r2SCAN meta-GGA gives rhombohedral Y₄AgHg₂Ga [No. 166] a mean atomic volume of 24.5 Å3/atom. PET-MAD-S 1.6 (machine-learned potential) gives orthorhombic Pb₄SSeTe₂ [No. 25] a mean atomic volume of 31.7 Å3/atom. MACE-MPA-0 (machine-learned potential) predicts that cubic Li₂Y [No. 227] has a mean atomic volume of 23.4 Å3/atom. SevenNet-0 (machine-learned potential) gives WRe7 [Pmmm] (-1.5% uniaxial strain along [100]) a mean atomic volume of 15.1 Å3/atom. GGA-PBEsol gives Ga4Al2P5As [Cm] (+1% biaxial strain in the (001) plane) a mean atomic volume of 20.9 Å3/atom. GGA-PBEsol predicts that cubic MgZrRuAl [No. 216] has a mean atomic volume of 16.8 Å3/atom. Experimentally, Ni2In3 (P-3m1) at ambient pressure has a volume of 17.65 Å³/atom (diffraction). GGA-PBE gives trigonal Ni₂In₃ [No. 164] (at 4 GPa) a mean atomic volume of 17.7 Å3/atom. SevenNet-0 (machine-learned potential) predicts that tetragonal TiRuO₄ [No. 113] (+0.5% uniaxial strain along [001]) has a mean atomic volume of 10.9 Å3/atom.